Simulation summary

According to PBEsol, ordered Hf₀.₂₅Ti₀.₇₅Se₂ (No. 1) has a bulk modulus of 64 GPa.
At the rMS-RPBEl level, kesterite-type Ag₂ZnGeSe₄ shows a volume of 25.4 Å³/atom.
According to HSE06, Ca₄Zr₃O₁₀ (No. 139) has a lowest optical phonon at the zone centre (negative if imaginary) of -161.8 cm⁻¹.
At the LDA level, Ge₃N₄ (No. 159) (+3.6% biaxial strain in the (11-20) plane) shows an energy relative to the unstrained cell of 33.74 meV/atom and a mean in-plane stress, positive in tension of 12.15 GPa.
At the GW (G0W0 from HSE06) level, BaTe (No. 194) shows a calculated smallest direct gap of 2.939 eV.
According to PET-OMAD-S (machine-learned potential), W₅NbAl₂ (No. 115) (remark: without LO-TO splitting) has a highest zone-center phonon frequency of 335 cm-1.
According to PBEsol, CoNiB₂ (No. 38) (at 12 GPa) has a volume of 7.4 Å³/atom.
According to OFR2, Ba₂CrSbSO₅ (No. 107) has a largest spin moment on one atom of 2.773 μB.
At the PBEsol level, Cu₂In₂STe₃ (No. 5) shows a volume of 27.1 Å³/atom.
According to r²SCAN, CuAu5As2 (I4/mmm) (remark: doubtful: the cell and its end members may not have kept one structure) has an energy of mixing from Cu3As and Au3As in the Pm-3m structure of -1.200 meV/atom.
According to PBEsol, Hf₆CuAg₅ (No. 35) has a lowest optical phonon at the zone centre (negative if imaginary) of 51.12 cm⁻¹.
According to PBEsol, Ba₄Ga₄Al₃Si (No. 121) has a volume of 26.6 Å³/atom.
According to r²SCAN, InGa₃Al₄P₈ (No. 160) has a mean electron effective mass of 0.36 m_e.
At the HSE06 level, In₃AlAs₂Sb₂ (No. 35) (+1% uniaxial strain along [010], other dimensions held) shows a calculated band gap of 0.44 eV.
At the rev-vdW-DF2 level, YBiS₂Se (No. 10) shows a formation energy of -1.24 eV/atom.
According to LDA, rock-salt SrO (Fm-3m) has a volume of 16.4 Å³/atom. Measurements on it find a volume of 17.01 Å³/atom (diffraction).
According to r²SCAN, SrBi2HfO6 (R3) (at 6 GPa) has a calculated band gap of 3.44 eV.
At the TM level, ZrHf₃CN₃ (No. 38) shows a formation energy of -1.72 eV/atom.
According to PET-MAD-S 1.6 (machine-learned potential), TiMo₅CuAg (No. 25) has a formation energy of 0.23 eV/atom.
At the MVS level, Cd₂ZnSe₃ (No. 9) shows a calculated smallest direct gap of 2.067 eV. Measurements on Cd2ZnSe3 (alloy, P63mc) find a band gap of 1.99 eV (295 K, photoluminescence).
According to SevenNet-0 (machine-learned potential), InGa₂AlP₄ (No. 115) (+0.5% biaxial strain in the (001) plane) has a volume of 22.2 Å³/atom.
At the PET-OMat-S (machine-learned potential) level, AlSc₂In₃N₆ (No. 156) shows a formation energy of -0.66 eV/atom.
According to PBEsol, BaO (No. 176) (remark: without LO-TO splitting) has a highest zone-center phonon frequency of 402 cm-1. Experiment gives BaO (Fm-3m) a highest zone-centre phonon of 146 cm⁻¹ (infrared TO mode).
At the r²SCAN-L level, InLaYAl (F-43m) shows a volume of 27.0 Å³/atom.